Simulation summary

| compound | space group | case | experiment | method | volume [Å³ per atom] |
|---|---|---|---|---|---|
| monoclinic AlGa2InN2Sb2 | Pm, no. 6 | - | - | r2SCAN+SOC | 20 |
| monoclinic AlGaS3 | Cc, no. 9 | - | - | DFT (PBEsol) | 21 |
| HfZr2MoN4 | P2/m | - | - | DFT (PBEsol) | 11 |
| tetragonal Al3CdRu2 | P4/mmm, no. 123 | - | - | DFT (r2SCAN) | 15 |
| B1 CaO | - | - | volume = 13.91 Å³/atom (diffraction) | rev-vdW-DF2 | 14 |
| orthorhombic As2BIn2Sb | Imm2, no. 44 | - | - | DFT (PBEsol) | 24 |
| tetragonal CuPS3 | P42/mnm, no. 136 | at 4 GPa | - | MACE-MPA-0 (machine-learned potential) | 19 |
| trigonal Al3Ga3P2Sb4 | P3m1, no. 156 | - | - | DFT (PBEsol) | 26 |
| triclinic ordered SnS1.5Se0.5 | P-1, no. 2 | - | - | r2SCAN+D3(BJ) | 24 |
| HfCo3B | Pm-3m | - | - | hybrid DFT (HSE06) | 11 |
| antiperovskite Ca3NBi | Pm-3m | at 2 GPa | Ca3NBi (Pm-3m) at ambient pressure: volume = 23.36 Å³/atom (diffraction) | PET-OMAD-S (machine-learned potential) | 22 |
| rhombohedral CdS | R3m, no. 160 | +2.25% biaxial strain in the (0001) plane | unstrained CdS (F-43m): volume = 24.81 Å³/atom (diffraction) | hybrid DFT (HSE06) | 26 |
| cubic AgBr6Fr2Lu | Fm-3m, no. 225 | -0.75% uniaxial strain along [110] | - | r2SCAN+D3(BJ)-ATM | 35 |
| tetragonal As2Co2Sr | I4/mmm, no. 139 | - | - | DFT (PBEsol) | 17 |
| tetragonal GeHg2P4Sn | I-4, no. 82 | - | - | PET-MAD-S 1.6 (machine-learned potential) | 24 |
| LuPtP | P-6m2 | - | - | PET-OMat-S (machine-learned potential) | 18 |
| tetragonal AgAlAuGaSe4 | I-4, no. 82 | - | - | hybrid DFT (HSE06) | 25 |
| tetragonal CaRuZn2 | P4/mmm, no. 123 | - | - | hybrid DFT (HSE06) | 17 |
| orthorhombic Al3GaInP5 | Imm2, no. 44 | - | - | r2SCAN+D3(BJ)-ATM | 21 |
| cubic Ba2CdH6 | Fm-3m, no. 225 | - | - | PET-OMAD-S (machine-learned potential) | 14 |
| BaCdSn | P63/mmc | - | - | mBEEF | 35 |
| tetragonal ScZn2Zr | P4/mmm, no. 123 | - | - | hybrid DFT (HSE06) | 19 |
| rhombohedral As4B4InN | R3m, no. 160 | +2.4% biaxial strain in the (10-10) plane | - | GFN1-xTB (tight binding) | 14 |
| tetragonal InRh2Sn | P4/mmm, no. 123 | - | - | DFT (PBEsol) | 16 |
| monoclinic FeIr3 | P2/m, no. 10 | - | - | DFT (PBEsol) | 13 |
| In4N3P | P-43m | - | - | PET-OMAD-S (machine-learned potential) | 18 |
| Sc2Pt2Zn | C2/m | - | - | HISS | 18 |
| rhombohedral AlN | R3m, no. 160 | +1.6% uniaxial strain along [0001] | unstrained AlN (P63mc): volume = 10.43 Å³/atom (diffraction) | DFT (PBEsol) | 11 |
| CoGaS | Pmn21 | - | - | hybrid DFT (HSE06) | 14 |
| rhombohedral CoRuSi3V | R3m, no. 160 | -1% biaxial strain in the (0001) plane | - | hybrid DFT (HSE06) | 14 |
| GaAlB2N4 | R3m | -1% biaxial strain in the (0001) plane | - | PET-OMAD-S (machine-learned potential) | 8 |
| monoclinic Mg6Nb2Pb3Ti | C2/m, no. 12 | - | - | OFR2 | 20 |